DFT results

tetragonal SnZn$_2$S$_4$ (space group P$\bar{4}$2m) by hybrid DFT (HSE06) → volume per atom 23 Å³/atom
monoclinic MnTaTi$_4$ (space group C2/m) by DFT (r2SCAN) → volume per atom 16 Å³/atom
trigonal Pd$_2$ZrBaSb$_2$ (space group P$\bar{3}$m1) by DFT (r2SCAN) → volume per atom 25 Å³/atom
rhombohedral ZnYAsO (space group R$\bar{3}$m) by SevenNet-0 (machine-learned potential) → volume per atom 18 Å³/atom
Ti2NbCo4Ag (space group P2/m) by DFT (r2SCAN) (remark: doubtful) → volume per atom 14 Å³/atom
orthorhombic Sr$_2$GeN$_2$ (space group Cmce) by r2SCAN+rVV10 → volume per atom 19 Å³/atom; vs experimental value: Sr2GeN2 (P42/mbc): volume = 18.74 Å³/atom (diffraction)
monoclinic MoCu$_2$O$_5$ (space group C2/m) by DFT-PBEsol (remark: doubtful) → volume per atom 13 Å³/atom
orthorhombic PtSi$_2$ (space group Pnnm) by DFT (r2SCAN) → volume per atom 16 Å³/atom
orthorhombic CuLa$_2$O$_4$ by DFT-PBEsol → volume per atom 13 Å³/atom; vs experimental value: volume = 13.63 Å³/atom (diffraction)
YPtPdIn (space group F-43m) by PET-MAD-S 1.6 (machine-learned potential) → volume per atom 19 Å³/atom
Cd2HgS3 (space group Cmc21) by DFT-PBEsol → volume per atom 25 Å³/atom
B1 ThC by PET-OMat-S (machine-learned potential) → volume per atom 19 Å³/atom
monoclinic Cr$_3$MoNbC$_2$ (space group Cm) by PET-OMat-S (machine-learned potential) → volume per atom 11 Å³/atom
In5AsP3Sb (space group P1) by MACE-MPA-0 (machine-learned potential) → volume per atom 29 Å³/atom
ilmenite-type SnCaO$_3$ by vdW-DF-C09 → volume per atom 14 Å³/atom; vs experimental value: volume = 13.29 Å³/atom (diffraction)
triclinic SiAsS (space group P$\bar{1}$) by r2SCAN+D3(BJ) → volume per atom 23 Å³/atom
monoclinic AgBaF$_6$ (space group C2/m) by DFT-PBEsol → volume per atom 15 Å³/atom
trigonal BeBaAsH (space group P3m1) by hybrid DFT (HSE06) → volume per atom 18 Å³/atom
monoclinic TaZrHfSe$_6$ (space group Cm) by HSE06+D3(BJ) → volume per atom 22 Å³/atom
orthorhombic Tl$_3$TiTa$_4$ (space group Cmmm) by PET-OMat-S (machine-learned potential) → volume per atom 20 Å³/atom
monoclinic ZrHfPbBaO$_6$ (space group Cm) by DFT (r2SCAN) → volume per atom 15 Å³/atom
Y2Mg3Si2 (space group P-1) by SevenNet-l3i5 (machine-learned potential) → volume per atom 22 Å³/atom
orthorhombic PdRb$_2$Se$_2$ (space group Immm) by DFT-PBEsol → volume per atom 29 Å³/atom
PtPd4 (space group I4/m) by EAM (force field) → volume per atom 15 Å³/atom
orthorhombic ordered Cs$_{0.5}$K$_{0.5}$PtO$_2$ (space group Amm2) by MACE-MPA-0 (machine-learned potential) (remark: doubtful: it relaxed to a cell whose proportions differ from the given one's by over 8%) → volume per atom 22 Å³/atom
monoclinic GaInNAs (space group Cm) by DFT-PBEsol → volume per atom 19 Å³/atom
rhombohedral MnPbAgLiCl$_6$ (space group R3) by r2SCAN+rVV10 → volume per atom 24 Å³/atom
monoclinic ordered Zn$_{0.75}$Cd$_{0.25}$S$_{0.25}$Se$_{0.5}$Te$_{0.25}$ (space group Pm) by Stillinger-Weber (force field) → volume per atom 25 Å³/atom
triclinic ordered Zn$_{0.75}$Cd$_{0.25}$GeN$_2$ (space group P1) by hybrid DFT (HSE06) → volume per atom 12 Å³/atom
monoclinic AgCuTi$_2$Zr$_2$ (space group Pm) by DFT (r2SCAN) → volume per atom 18 Å³/atom
trigonal Al$_2$In (space group P$\bar{3}$m1) by PET-OMAD-S (machine-learned potential) → volume per atom 19 Å³/atom
orthorhombic VTa$_3$N$_3$ (space group Fmm2) by DFT (r2SCAN) → volume per atom 11 Å³/atom